orthorhombic CuZn2 (space group No. 63); r2SCAN; bulk modulus B: 121 GPa
rhombohedral Na2Mg(CO3)2 (space group No. 148); r2SCAN; bulk modulus B: 76 GPa; vs expt.: bulk modulus = 71.1 GPa (single crystal, synchrotron single-crystal XRD in a diamond-anvil cell to 13.7 GPa)
La2Co2Sn (space group C2/c); r2SCAN; bulk modulus B: 59 GPa
monoclinic La6Bi2Sb3Te (space group No. 12); r2SCAN+rVV10; bulk modulus B: 57 GPa